{"formula": "Ga2TeSe", "sg": "R3m", "case": "sheet, 1 layer", "experimental value": "GaTe0.5Se0.5 (alloy, monoclinic, C2/m): band gap 1.8 eV (nanostructure, photoluminescence)", "xc": "HSE06@PBE", "calculated Eg [eV]": 1.9}
{"formula": "low quartz (SiO2)", "experimental value": "band gap 9.0 eV (quartz, approximate)", "xc": "HSE", "calculated Eg [eV]": 7.7}
{"formula": "Sr2HfO4", "sg": "No. 55", "xc": "PBE0@PBE", "calculated Eg [eV]": 5.8}
{"formula": "NaO", "sg": "No. 189", "xc": "r²SCAN", "calculated Eg [eV]": 2.5}
{"formula": "InGaAlP3", "sg": "Imm2", "case": "(010) surface, 8.0 Å film", "xc": "HSE06@PBE", "calculated Eg [eV]": 2.0}
{"formula": "AlN", "case": "(001)-oriented slab, ~8 Å thick, outermost Al replaced by Sc", "xc": "r²SCAN", "calculated Eg [eV]": 0.7}
{"formula": "ordered InP0.5Sb0.5", "case": "(11-20)-oriented slab, t_film ≈ 9 Å, surface ∥ parent {110}_cubic, outermost Sb → As", "xc": "PBE+D4", "remark": "doubtful: the smearing may have much effect on the result", "calculated Eg [eV]": 0.8}
{"formula": "Mg3S2Se", "sg": "No. 157", "xc": "HSE06@PBE", "calculated Eg [eV]": 4.1}
{"formula": "ilmenite-type MgGeO3", "case": "(11-20) face, 4.9 Å thick", "experimental value": "bulk MgGeO3 (Pbca): optical gap 5.68 eV (polycrystal, 295 K, diffuse reflectance)", "xc": "HSE06@PBE", "calculated Eg [eV]": 4.5}
{"formula": "pyrite-type PdAs2", "case": "(001) face, 6.0 Å thick", "xc": "r²SCAN", "calculated Eg [eV]": 0.2}
{"formula": "PbZrO3", "sg": "P4mm", "xc": "r²SCAN", "calculated Eg [eV]": 2.6}
{"formula": "RuNi", "sg": "No. 12", "xc": "PBE+D2", "calculated Eg [eV]": 0.0}
{"formula": "theta-Al2O3", "sg": "C2/m", "case": "(100) surface, 17.4 Å film", "experimental value": "bulk Al2O3 (θ, C2/m): band gap 7.4 eV", "xc": "GGA-PBE", "calculated Eg [eV]": 4.2}
{"formula": "CuO", "case": "(101)-oriented slab, ~10 Å thick, outermost O replaced by Se", "xc": "GGA-PBEsol", "calculated Eg [eV]": 0.0}
{"formula": "In3GaN4", "sg": "Cm", "case": "(010) surface, 8.6 Å film", "xc": "HSEsol", "calculated Eg [eV]": 1.5}
{"formula": "K", "sg": "Im-3m", "case": "(001) surface, 7.8 Å film", "experimental value": "bulk K (Im-3m): band gap 0 eV (a metal, no gap)", "xc": "AM05", "calculated Eg [eV]": 0.0}
{"formula": "akimotoite (MgSiO3)", "sg": "No. 148", "experimental value": "MgSiO3 (enstatite, Pbca): band gap 8.8 eV (300 K, normal-incidence specular reflectance)", "xc": "HSE06@PBE", "calculated Eg [eV]": 8.4}
{"formula": "CdTl4As4Se", "sg": "No. 160", "xc": "B3LYP+D3(BJ)", "calculated Eg [eV]": 0.0}
{"formula": "GeSiN2O", "sg": "No. 9", "xc": "HSEsol", "calculated Eg [eV]": 5.2}
{"formula": "ordered In0.5Al0.5Sb", "sg": "No. 122", "xc": "GGA-PBEsol", "calculated Eg [eV]": 0.5}
{"formula": "rutile TiO2", "case": "(110) face, 9.7 Å thick", "experimental value": "bulk TiO2 (rutile, P42/mnm): band gap 3.0 eV (bulk)", "xc": "PW91", "calculated Eg [eV]": 1.4}
{"formula": "ordered Cd0.5Hg0.5S0.5Te0.5", "sg": "No. 156", "xc": "HSE", "calculated Eg [eV]": 0.0}
{"formula": "anti-CdI2-type Ti2O", "case": "(11-20) face, 5.9 Å thick", "xc": "GGA-PBEsol", "calculated Eg [eV]": 0.0}
{"formula": "NaCl-type NaH", "case": "(110) face, 5.1 Å thick", "xc": "PBE0@PBE", "calculated Eg [eV]": 3.9}